First-principles data

## TaW$_{3}$S$_{4}$Se$_{4}$ in #44, biaxially strained by -1.6% in the (010) plane
r2SCAN+D3(BJ) results
calculated band gap: 0.00 eV

## Pd$_{2}$NiGe$_{4}$ in #166
r²SCAN results
formation energy: -0.20 eV per atom

## BiSF in #62
HSE06+D3(BJ) results
calculated band gap: 2.71 eV

## BaSrMg$_{2}$In$_{6}$ in #21, biaxially strained by -1.5% in the (001) plane
HSE results
calculated band gap: 0.00 eV

## TaW7 in I4/mmm
rev-vdW-DF2 results
density of states within about 0.2 eV of the Fermi level: 0.385 states/eV per atom

## cubic CsPbF$_{3}$ in #221
GGA-PBEsol results
volume: 22.2 Å³ per atom
experimental value: volume = 22.12 Å³/atom (diffraction)

## rock-salt InP
HSEsol results
elastic constant C44: 38.86 GPa
Poisson's ratio (Hill average): 0.283
longitudinal speed of sound in a polycrystal: 5.096 km/s
transverse speed of sound in a polycrystal: 2.802 km/s
elastic Debye temperature: 342.3 K
experimental value: InP (F-43m): Poisson's ratio = 0.292 (isotropic average of measured elastic constants); InP (cubic, F-43m): Debye temperature = 420 K (300 K); InP (zincblende, F-43m): longitudinal speed of sound = 5.13 km/s (300 K), transverse speed of sound = 3.1 km/s (300 K)

## Ti$_{2}$PdAuGa$_{4}$ in #38
r²SCAN results
volume: 16.1 Å³ per atom

## Li$_{2}$Ge$_{2}$S$_{3}$ in #12
PET-MAD-S 1.6 (machine-learned potential) results
remark: without LO-TO splitting
highest zone-center phonon frequency: 443 cm⁻¹

## TiV$_{3}$C$_{3}$ in #160
PET-MAD-S 1.6 (machine-learned potential) results
shear modulus (Hill average): 102.0 GPa
Young's modulus (Hill average): 262.4 GPa
elastic constant C11: 424.5 GPa
elastic constant C12: 104.6 GPa
elastic constant C13: 103.5 GPa
elastic constant C33: 375.8 GPa

## ZnSiP$_{2}$ in #33
GGA-PBEsol results
formation energy: -0.31 eV per atom
experimental value: ZnSiP2 (I-42d): formation enthalpy = -123.9 kJ/mol

## V8Ta in I4/mmm
GGA-PBEsol results
density of states within about 0.2 eV of the Fermi level: 1.598 states/eV per atom

## Pd5AuCd2 in I4/mmm
HSE results
calculated band gap: 0.00 eV

## Ni$_{3}$Au$_{4}$ in #139, ε_[100] = +2.4%, uniaxial
r²SCAN results
net magnetic moment: 0.17 μB per atom

## Be$_{2}$Sn$_{2}$P$_{3}$Sb in #5, lattice fixed to that of Be$_{2}$Sn$_{2}$P$_{3}$As
HSE results
calculated band gap: 0.84 eV

## epsilon1-Cu$_{3}$Ge, biaxially strained by +1% in the (001) plane
DFT-LDA results
calculated band gap: 0.00 eV